{"compound": "CoF3", "space_group": "R-3c", "experimental value": "volume 12.09 Å³/atom (diffraction)", "method": "r2SCAN", "mean atomic volume [Å³/atom]": 12.0}
{"compound": "ZrCl3 (zirconium trichloride)", "space_group": "P-1, triclinic", "experimental value": "ZrCl3 (hexagonal): density 3 g/cm³", "method": "r2SCAN+rVV10", "crystal density [g/cm³]": 3.31, "energy relative to competing phases [meV/atom]": 22}
{"compound": "YFe2Ge2", "space_group": "I4/mmm, tetragonal", "method": "PBEsol", "modulus of rigidity [GPa]": 66, "Young's modulus E [GPa]": 171}
{"compound": "SrBiO2Br", "space_group": "I4mm, tetragonal", "experimental value": "SrBiO2Br (Cmcm): volume 20.88 Å³/atom (diffraction)", "method": "optB86b-vdW", "mean atomic volume [Å³/atom]": 20.9}
{"compound": "KGeCl5", "space_group": "P4/m, tetragonal", "method": "r2SCAN+rVV10", "E_form [eV atom⁻¹]": -1.29}
{"compound": "BaFeON", "space_group": "Cmcm, orthorhombic", "system": "compare: mixture", "method": "BEEF-vdW against the same mixture", "BEEF-vdW energy relative to the mixture of competing phases [meV/atom]": 100}
{"compound": "WMo2B2", "space_group": "P4/mbm, tetragonal", "method": "r2SCAN", "E_form [eV atom⁻¹]": -0.36}
{"compound": "KPdF3", "space_group": "Pm-3m, cubic", "method": "r2SCAN", "mean atomic volume [Å³/atom]": 16.0}
{"compound": "RbTl2Bi3Te6", "space_group": "P-3m1, trigonal", "method": "r2SCAN+rVV10", "energy released on O2 uptake [eV per molecule]": 3.72, "first-step gravimetric O2 capacity [%]": 1.5}
{"compound": "HfMoTe2S2", "space_group": "P3m1, trigonal", "method": "r2SCAN", "mean atomic volume [Å³/atom]": 25.8}
{"compound": "Li2PdF6", "space_group": "Pnnm, orthorhombic", "experimental value": "Li2PdF6 (P21/c): volume 10.73 Å³/atom (diffraction)", "method": "r2SCAN+rVV10", "mean atomic volume [Å³/atom]": 10.4}
{"compound": "SrAgP", "space_group": "P63/mmc, hexagonal", "method": "HSEsol", "theoretical energy gap [eV]": 0.89}